Calculated properties

anatase titanium dioxide / r²SCAN / cell volume per atom 11 Å³ per atom [measured: volume = 11.35 Å³/atom (298 K, diffraction)]
AgPbSeF in No. 129, (001) biaxial strain, ε = +1% / r²SCAN (remark: doubtful: two programs disagree under PBEsol) / m$_{e}$* 0.76 m_e
SmMn$_{2}$Ge$_{2}$ in No. 139 / SevenNet-0 (machine-learned potential) / cell volume per atom 17 Å³ per atom
TaSeS in No. 166 / r2SCAN+D3(BJ) / unit-cell edge length a 3.423 Å / unit cell dimension c 37.39 Å / mass density 7.669 g/cm^3 / mean nearest-neighbour distance 2.529 Å
Mg$_{4}$Au$_{3}$Pb in No. 166 / PET-OMAD-S (machine-learned potential) / elastic stiffness c44 14.93 GPa / ν$_{H}$ 0.389 / polycrystalline P-wave velocity 2.995 km/s / shear sound speed (polycrystalline) 1.278 km/s / Debye temperature (elastic) 161.2 K
CoRh$_{3}$Sb$_{4}$P$_{4}$ in No. 1, same cell size and shape as CoRh$_{3}$As$_{4}$P$_{4}$ / r²SCAN / mean nearest-neighbour distance 2.285 Å / average nearest-neighbor distance at the 4-coordinate Sb site 2.505 Å
Ti$_{2}$W$_{5}$ in No. 12 / PET-OMat-S (machine-learned potential) / G$_{Hill}$ 76.43 GPa / E$_{Hill}$ 205.7 GPa / ν$_{H}$ 0.346 / polycrystalline P-wave velocity 4.665 km/s / shear sound speed (polycrystalline) 2.266 km/s / Debye temperature (elastic) 299.7 K
In$_{5}$BAs$_{6}$ in No. 6, (001) biaxial strain, ε = +1% / r²SCAN / theoretical band gap 0.0 eV
Co3Ru4Cu5 in P3m1 / TM / magnetic moment per atom 0.5 μB/atom
Nb3Sb in Pm-3n, -1% uniaxial strain along [001] / r²SCAN / cell volume per atom 18 Å³ per atom [measured: unstrained Nb3Sb (Pm-3n): volume = 18.24 Å³/atom (diffraction)]
Sn$_{3}$Pb$_{3}$C$_{4}$Ge$_{2}$ in No. 25, -2% [100] uniaxial strain / r²SCAN / unit-cell edge length a 3.768 Å / b lattice parameter 3.946 Å / unit cell dimension c 16.98 Å / mass density 7.701 g/cm^3 / mean nearest-neighbour distance 2.345 Å / min. Ge–1NN distance 2.558 Å
hexachlorobenzene (C$_{6}$Cl$_{6}$) / r2SCAN+D3(BJ) / m$_{e}$* 0.82 m_e
LaAgTiO4 in P4/nmm / WC / theoretical E$_{g}$ (direct) 1.672 eV
W2MnPd9 in P4/mmm / r2SCAN+rVV10 / cell volume per atom 15 Å³ per atom
La4SbAs2Te in P2/m / HSE06 / cell volume per atom 32 Å³ per atom
Ca$_{2}$Lu$_{3}$ScO$_{8}$ in No. 8 / r2SCANh / theoretical E$_{g}$ (direct) 4.511 eV